r2SCAN meta-GGA run on ordered Ga0.25Al0.75P0.75Sb0.25 [Pmm2, #25] (remark: doubtful) finished: electron band mass = 0.30 mₑ
HSEsol run on ordered In0.8Ga0.2As [I-4, #82], on the lattice of In4GaP5 finished: calculated minimum vertical band gap = 1.060 eV; vs experimental value: In0.8Ga0.2As (alloy, zinc blende, F-43m): band gap 0.51 eV (film, 300 K, photoluminescence)
vdW-DF2 run on LaCuOS [Cmme, #67] finished: atomic volume = 19.8 A^3/atom; vs experimental value: LaCuOS (P4/nmm): volume 17.00 Å³/atom (diffraction)
SevenNet-0 (machine-learned potential) run on Sr2AgGa3 [P-6m2, #187] finished: atomic volume = 26.8 A^3/atom